Computed values

| Crystal | Symmetry | Case | Method | Remark | Result | lab value |
|---|---|---|---|---|---|---|
| InAlSb2 | P3m1 | (11-20) surface, 6.8 Å film | DFT (PBE) | - | mean distance to the nearest neighbour 2.724 Å; distance between the film's outermost nuclei 5.183 Å; shortest distance between two atoms 2.662 Å | - |
| BaHCl | - | thin film exposing the (100) face, about 9 Å thick, with Sr for the outermost Ba | PBE0@PBE | - | electron affinity 0.85 eV | - |
| O3-NaCoO2 | R-3m | (11-20) surface, 10.1 Å film | DFT (PBEsol) | - | work function 3.28 eV | - |
| Ga4SbP3 | P-43m | - | DFT (PBEsol) | - | highest zone-centre vibration of the computed cell 335.3 cm⁻¹; energy of mixing from GaSb and GaP in the F-43m structure 60.43 meV/atom | - |
| MnP-type CrP | Pnma | (100) surface, 5.3 Å film | optB88-vdW | doubtful | computed band gap 0.00 eV | - |
| Sr3P4 | Fdd2 | (010) surface, 4.3 Å film | PBE0@PBE | - | electron affinity 1.23 eV | - |
| Hf₂ZrSe₆ (hafnium zirconium selenide) | P-3m1 | - | PBEsol0 | - | computed widest gap near the Fermi level 1.382 eV; computed gap between filled and empty levels 1.382 eV | - |
| chalcopyrite CuGaSe2 | I-42d | (110) surface, 8.0 Å film | DFT-LDA | - | ionization energy 5.41 eV | - |
| KO3Cl | Pnma | - | DFT (PBEsol) | - | computed smallest direct gap 5.471 eV | KO3Cl (P21/m): band gap = 8.0 eV (reflection and photoemission yield spectra) |
| Zr₅TiN₆ (zirconium titanium nitride) | Pmmm | Nb-for-Zr substitution (site 1 of 3), 1 in 10 | r2SCAN meta-GGA | - | density of states within about 0.4 eV of the Fermi level 0.356 states/eV per atom | - |
| CdMnTe₂ (cadmium manganese telluride) | R3m | (11-20) facet, 9.2 Å film | vdW-DF2 | not the ground state; doubtful: it includes the strain energy of another functional's geometry | surface energy 0.36 J/m2 | - |
| CsSbO₃ | Pm-3m | - | MACE-MPA-0 (machine-learned potential) | - | volume 14.7 Å³/atom | - |